Simulation summary

Calculations on Sr4Ti3O10 in I4/mmm (+1% biaxial strain in the (001) plane) with AM05 yield a volume per atom of 13 A^3/atom.
With SG4, we obtain for CuPt-ordered In2AsSb in R3m a volume per atom of 31 A^3/atom.
With r2SCAN+rVV10, we obtain for BN in Fmm2 (-1% biaxial strain in the (010) plane) a volume per atom of 9 A^3/atom. Measurements on unstrained BN (F-43m) find a volume of 5.91 Å³/atom (diffraction).
With r2SCAN meta-GGA, we obtain for V2Ti2CN in Pm a volume per atom of 12 A^3/atom.